Calculated properties

formula & space group & case & functional & remark & result & experimental value \\
\hline
C3 Si2 Ta1 & P3m1, trigonal & - & DFT-r2SCAN & - & electronic density of states near the Fermi level (within about 0.2 eV) 0.291 states/eV per atom & - \\
Na3AsSe3 & P213 & +2.4% biaxial strain in the (001) plane & DFT (LDA) & doubtful & conduction-band effective mass 1.69 m_e & - \\
Bi1 Br5 I1 Sb1 & - & two-dimensional (2D) nanosheet & DFT (LDA) & doubtful & VBM depth below vacuum 7.05 eV & - \\
Mg1 S2 Sn1 & I4mm, tetragonal & - & MACE-MPA-0+D3(BJ) (machine-learned potential) & - & formation energy from the elements -0.90 eV/atom & - \\
Bi2 Te3 & R$\bar{3}$m, rhombohedral & ε$_{biax}$ = -1.6% in the (0001) plane & PET-OMAD-S+D3(BJ) (machine-learned potential) & - & lowest optical phonon frequency at Γ (imaginary shown as negative) 45.76 cm-1 & - \\
fluorite-type AuGa$_2$ & - & - & PET-MAD-S 1.6 (machine-learned potential) & - & lowest optical phonon frequency at Γ (imaginary shown as negative) 134.4 cm-1 & - \\
CoNiSi2 & Pmm2 & - & DFT-r2SCAN & - & electronic density of states near the Fermi level (within about 0.2 eV) 0.244 states/eV per atom; avg. Fermi velocity v$_F$ 5.180 10⁵ m/s; spin polarisation near the Fermi level -30.19 %; largest local magnetic moment (spin contribution) 0.555 μB & - \\
Pb1 Se1 & - & two-dimensional (2D) nanosheet & DFT-PBE & - & calculated minimum direct band gap 2.002 eV & - \\
CuMnO2 & C2/m & +3.6% shear strain between [001] and [010] & DFT-r2SCAN & not the ground state & magnetic moment per atom 1.00 μB/atom & - \\
stannite-type Cu$_2$ZnSnSe$_4$ & - & - & DFT-PBEsol & - & cell parameter a 5.665 Å; unit-cell parameter c 11.32 Å; crystallographic density D$_x$ 5.731 g/cm3; mean NN distance 2.420 Å; shortest Sn–X distance (X in the first shell) 2.592 Å; maximum distance from Sn to its first-shell neighbors 2.592 Å & a = 5.681, c = 11.34 Å (stannite, 300 K), density 5.67 g/cm³ (stannite, 298 K) \\
Ag & Fm$\bar{3}$m, cubic & - & DFT-PBEsol & doubtful & electronic density of states near the Fermi level (within about 0.2 eV) 0.263 states/eV per atom & - \\
Bi1 Ga1 Ni6 & Pmm2, orthorhombic & ε$_{biax}$ = +1.5% in the (010) plane & DFT-PBE & - & cell parameter a 4.292 Å; length of lattice vector b 5.274 Å; unit-cell parameter c 4.575 Å; crystallographic density D$_x$ 10.12 g/cm3; mean NN distance 2.532 Å; shortest Ni–X distance (X in the first shell) 2.465 Å & - \\
Bi1 Ir2 Nb1 S8 & Pmn2$_1$, orthorhombic & ε$_{biax}$ = -1% in the (001) plane & PBE+D3(BJ) & - & E$_{strained}$ − E$_{unstrained}$ 2.469 meV atom⁻¹; avg. in-plane stress (+ = tension) -2.006 GPa & - \\
Hf1 Se4 V1 & - & two-dimensional (2D) nanosheet & DFT-PBEsol & - & vacuum work function 5.35 eV & - \\
Sn3SeTe2 & P-3m1 & -0.75% biaxial strain in the (0001) plane & DFT-PBEsol & - & E$_{strained}$ − E$_{unstrained}$ 0.759 meV atom⁻¹; avg. in-plane stress (+ = tension) -0.551 GPa & - \\
Co2 Ta1 Ti1 & P4/mmm, tetragonal & - & MACE-MPA-0 (machine-learned potential) & not the ground state & shear modulus (VRH average) 18.34 GPa; modulus of elasticity (Hill average) 53.32 GPa; elastic modulus C$_{11}$ 242.1 GPa; elastic modulus C$_{12}$ 140.4 GPa; elastic modulus C$_{13}$ 189.0 GPa; elastic modulus C$_{33}$ 193.4 GPa & - \\
tetradymite-type Sb$_2$SeTe$_2$ & R$\bar{3}$m, rhombohedral & ε$_{biax}$ = -1.6% in the (0001) plane & PET-OMAD-S+D3(BJ) (machine-learned potential) & - & E$_{strained}$ − E$_{unstrained}$ 2.322 meV atom⁻¹; avg. in-plane stress (+ = tension) -0.843 GPa & - \\
Ag3 Bi2 Cu3 & Pmm2, orthorhombic & - & DFT (LDA) & - & electronic density of states near the Fermi level (within about 0.2 eV) 0.392 states/eV per atom & - \\
Mg1 Mn1 O2 & P3m1, trigonal & - & SevenNet-0 (machine-learned potential) & - & V/N 13.2 A^3/atom & - \\
1T-HfSe2 & P-3m1 & - & DFT (LDA) & - & lowest optical phonon frequency at Γ (imaginary shown as negative) 97.63 cm-1 & - \\
Au1 Br1 I1 K1 & R3m, rhombohedral & at a pressure of 1.5 GPa & GLLB-SC & - & conduction-band effective mass 0.05 m_e & - \\
tetragonal Ru$_2$Si$_3$ & - & - & MS2 & - & calculated band gap 0.48 eV & band gap 0.44 eV (tetragonal (high-temperature), high-temperature phase, from resistivity, resistivity vs temperature) \\
Al2 O8 Sn1 Zn3 & Cm, monoclinic & - & DFT-r2SCAN & - & formation energy from the elements -2.25 eV/atom & - \\
CuPt-ordered InAlP$_2$ & R3m, rhombohedral & - & DFT-PBEsol & - & cell parameter a 4.010 Å; unit-cell parameter c 19.66 Å; crystallographic density D$_x$ 3.708 g/cm3; mean NN distance 2.408 Å; shortest Al–X distance (X in the first shell) 2.355 Å; maximum distance from Al to its first-shell neighbors 2.421 Å & - \\
C4 Mo3 Si2 Ti3 & P$\bar{3}$m1, trigonal & - & revPBE & - & electronic density of states near the Fermi level (within about 0.4 eV) 0.525 states/eV per atom & - \\
Cl1 Cs1 I2 Sn1 & Pmmm, orthorhombic & - & HSE06@PBE & - & calculated band gap 2.34 eV & - \\
Mo1 Nb1 Si6 Ti1 & P2, monoclinic & ε$_{biax}$ = +2.4% in the (001) plane & PET-OMAD-S (machine-learned potential) & - & V/N 14.3 A^3/atom & - \\
C6 Ge1 Si7 & R3m, rhombohedral & - & rev-vdW-DF2 & - & formation energy from the elements -0.10 eV/atom & - \\
GeSiCSn & Cm & - & DFT-PBE & - & shortest Si–X distance (X in the first shell) 1.817 Å; maximum distance from Si to its first-shell neighbors 1.869 Å & - \\
rocksalt KCl & Fm$\bar{3}$m, cubic & ε$_{biax}$ = -1.2% in the (001) plane & PBE+D3(BJ) & - & V/N 30.3 A^3/atom & unstrained KCl (Fm-3m): volume 30.94 Å³/atom (diffraction) \\
Mn2NiCdSb2 & R3m & - & MACE-MPA-0 (machine-learned potential) & - & shear modulus (VRH average) 14.57 GPa; modulus of elasticity (Hill average) 39.21 GPa; elastic modulus C$_{11}$ 80.56 GPa; elastic modulus C$_{12}$ 37.40 GPa; elastic modulus C$_{13}$ 29.34 GPa; elastic modulus C$_{33}$ 46.35 GPa & - \\
Bi2Te2Se & R3m & +0.8% uniaxial strain along [1-100] & GFN1-xTB (tight binding) & - & V/N 28.9 A^3/atom & - \\